{"formula": "RbZnP", "sg": "P63/mmc", "xc": "LAK", "V/N [Å³/atom]": 26.7}
{"formula": "BaPtO3", "sg": "P63/mmc", "xc": "GGA-PBE", "net magnetization [μB/atom]": 0.00}
{"formula": "lutetium oxide fluoride", "sg": "P2_1/c, no. 14", "xc": "r2SCAN+rVV10", "net magnetization [μB/atom]": 0.00}
{"formula": "Bi4Au3La3", "sg": "I-43d, no. 220", "xc": "r2SCAN meta-GGA", "mass density [g cm⁻³]": 10.90, "ΔE vs. competing phases [meV/atom]": -73, "atomisation energy per atom [eV atom⁻¹]": 4.06}
{"formula": "ordered AgIn0.5Ga0.5Te2", "sg": "I-4, no. 82", "xc": "HSE06 hybrid DFT", "V/N [Å³/atom]": 32.5}
{"formula": "MgSnO6H6", "sg": "R3, no. 146", "xc": "r2SCAN+U+rVV10", "enthalpy of formation [eV atom⁻¹]": -1.57}
{"formula": "CrMnSe2Br", "sg": "Pnma, no. 62", "xc": "r2SCAN meta-GGA", "remark": "the magnetic order is undecided", "largest atomic magnetic moment [μB]": 4.41, "net magnetization [T]": 0.82, "ferromagnetic stabilization energy relative to the lowest competing magnetic order [meV per magnetic atom]": 0.0}
{"formula": "TaSrNaO4", "sg": "P4/nmm, no. 129", "xc": "HSE06 hybrid DFT", "net magnetization [μB/atom]": 0.00}
{"formula": "CuAg2F4", "sg": "C2/m, no. 12", "xc": "r2SCAN meta-GGA", "V/N [Å³/atom]": 12.9}
{"formula": "V2O4H", "sg": "Pm, no. 6", "xc": "r2SCAN+U", "enthalpy of formation [eV atom⁻¹]": -2.19}
{"formula": "monoclinic cobalt monogermanide", "sg": "C2/m, no. 12", "xc": "r2SCAN meta-GGA", "bulk modulus B [GPa]": 169}
{"formula": "BiIn5Sb4", "sg": "I-4, no. 82", "xc": "r2SCAN+rVV10", "mass density [g cm⁻³]": 5.98, "ΔE vs. competing phases [meV/atom]": 0, "atomisation energy per atom [eV atom⁻¹]": 2.86, "density of states at the Fermi level [per eV per atom]": 0.00}
{"formula": "CuLi2N", "sg": "P6_3/mmc, no. 194", "xc": "r2SCAN meta-GGA", "enthalpy of formation [eV atom⁻¹]": -0.12}
{"formula": "FeCaGeO5", "sg": "C2/c, no. 15", "xc": "r2SCAN meta-GGA", "mass density [g cm⁻³]": 4.44, "ΔE vs. competing phases [meV/atom]": 42, "atomisation energy per atom [eV atom⁻¹]": 5.20}
{"formula": "PtLaB", "sg": "P2_13, no. 198", "xc": "r2SCAN meta-GGA", "net magnetization [μB/atom]": 0.00}
{"formula": "Ca2CuZn2P3", "sg": "P63/mmc", "case": "gap: HSE06, wavelength: 589, thickness: 500", "xc": "r2SCAN with independent particles and HSE06's gap, where absorption reaches 1 per μm", "remark": "by direct transitions alone, 1.45 eV above the indirect gap", "photon energy at α = 1 × 10⁴ cm⁻¹ [eV]": 2.33}
{"formula": "BaCsTe2", "sg": "C2/m, no. 12", "xc": "HSEsol", "calculated electronic band gap [eV]": 1.67}
{"formula": "ordered Cs0.5K0.5TaSi2O7", "sg": "Amm2, no. 38", "xc": "r2SCAN meta-GGA", "V/N [Å³/atom]": 14.6}
{"formula": "Cr2S15", "sg": "R3, no. 146", "xc": "GGA-PBE", "mass density [g cm⁻³]": 2.12, "ΔE vs. competing phases [meV/atom]": 74, "atomisation energy per atom [eV atom⁻¹]": 3.35}
{"formula": "V3MnN4", "sg": "Pm-3m, no. 221", "xc": "r2SCAN meta-GGA", "enthalpy of formation [eV atom⁻¹]": -1.05}
{"formula": "SrTlF5", "sg": "P4/mmm, no. 123", "xc": "optB86b-vdW", "V/N [Å³/atom]": 13.1}
{"formula": "AuLaI", "sg": "P-3m1, no. 164", "xc": "vdW-DF-cx", "V/N [Å³/atom]": 33.8}
{"formula": "NiBaO2", "sg": "Cmcm, no. 63", "xc": "r2SCAN+U", "V/N [Å³/atom]": 15.7, "experiment": "volume = 15.58 Å³/atom (diffraction)"}
{"formula": "MnKTe2", "sg": "I-4m2, no. 119", "xc": "r2SCAN+rVV10", "mass density [g cm⁻³]": 4.43, "ΔE vs. competing phases [meV/atom]": 125, "atomisation energy per atom [eV atom⁻¹]": 3.07, "density of states at the Fermi level [per eV per atom]": 0.37}
{"formula": "Mg2Ta2Ru3Pt", "sg": "P42/mcm", "xc": "GGA-PBE", "mass density [g cm⁻³]": 12.12, "atomisation energy per atom [eV atom⁻¹]": 6.12, "density of states at the Fermi level [per eV per atom]": 0.19}
{"formula": "NiPaP", "sg": "P6_3/mmc, no. 194", "case": "wavelength: 633, thickness: 10", "xc": "r2SCAN, for the best-conducting or the mean polarisation", "ħω_p of the lowest plasmon (most conductive polarisation or polarisation average) [eV]": 16.94}
{"formula": "tetragonal rutile vanadium(IV) oxide", "xc": "r2SCAN+U+rVV10", "mass density [g cm⁻³]": 4.70, "experiment": "density = 4.65 g/cm³ (C4 (rutile type))"}
{"formula": "Zr2Sc3P4", "sg": "C2/m, no. 12", "xc": "r2SCAN+rVV10", "net magnetization [μB/atom]": 0.00}
{"formula": "RhSr2", "sg": "I4/mcm, no. 140", "xc": "r2SCAN meta-GGA", "mass density [g cm⁻³]": 4.97, "atomisation energy per atom [eV atom⁻¹]": 3.15, "density of states at the Fermi level [per eV per atom]": 0.63}
{"formula": "hawleyite (cadmium monosulfide)", "xc": "a fit to the RPA's screening (on r2SCAN's bands)", "reciprocal screening length [Å⁻¹]": 1.22}
{"formula": "TiSCl", "sg": "Pmmn, no. 59", "xc": "r2SCAN+rVV10", "net magnetization [μB/atom]": 0.00}
{"formula": "HfSeS", "sg": "P-3m1", "xc": "r2SCAN+rVV10", "enthalpy of formation [eV atom⁻¹]": -1.68}